Calculated properties

At the PET-MAD-S 1.6 (machine-learned potential) level, Pb2SSe (space group P4/mmm, tetragonal) shows a volume of 28 A^3/atom. According to DFT (PBEsol), CoPt2NiSi2 (space group R3m, rhombohedral) (at 3 GPa) has a volume of 14 A^3/atom. According to DFT (PBEsol), BeGeP2 (space group R3m) (on the lattice of BeGeAs2) has a DOS near EF (about ±0.2 eV) of 0.035 states/eV per atom. At the DFT (PBE) level, Ta3CoGa2C (space group Fd-3m, cubic) shows a volume of 14 A^3/atom. At the DFT (PBEsol) level, Si3Ge7C2 (space group Cm) shows a DOS near EF (about ±0.4 eV) of 0.123 states/eV per atom. According to optB88-vdW, tetragonal silver indium sulfide (-3% biaxial strain in the (110) plane) has a lowest zone-center optical phonon frequency (negative if imaginary) of 17.96 cm⁻¹. At the DFT (PBEsol) level, cobalt (space group Fm-3m, cubic) shows a crystallographic density Dx of 9.294 g/cc, an average nearest-neighbor distance of 2.460 Å, a cell length a of 3.479 Å and a ⟨d⟩ from the Co site to its 12 NNs of 2.460 Å. As measured, it has a density of 8.8 g/cm³ (fcc, 298 K) and a = 3.552 Å (α, fcc, phase stable above 400 C). At the DFT (PBEsol) level, CsRbMnH6 (space group F-43m, cubic) (on the lattice of CsKMnH6) shows an average nearest-neighbor distance of 1.956 Å and a ⟨d⟩ from the Rb site to its 12 NNs of 3.051 Å. According to PET-OMAD-S (machine-learned potential), Nb2O5 (space group I4/mmm) (at 2 GPa) has a volume of 19 A^3/atom. When Nb2O5 (C2/c) at ambient pressure is measured, the volume is 11.91 Å³/atom (diffraction). At the DFT (PBEsol) level, Ti4W3IrSi8 (space group Pm) (+2% uniaxial strain along [010]) shows a cell length a of 5.883 Å, a cell parameter along the b axis of 4.045 Å, a lattice parameter c of 9.554 Å, a crystallographic density Dx of 8.472 g/cc, an average nearest-neighbor distance of 2.484 Å and a distance from iridium to the closest atom in its first coordination shell of 2.499 Å. According to DFT (PBE), GaAl2As3 (space group I-4m2) (-1% biaxial strain in the (001) plane) has a volume of 23 A^3/atom. According to DFT (PBEsol), MgHgSnGeO6 (space group R3, rhombohedral) has a calculated minimum direct band gap of 1.289 eV.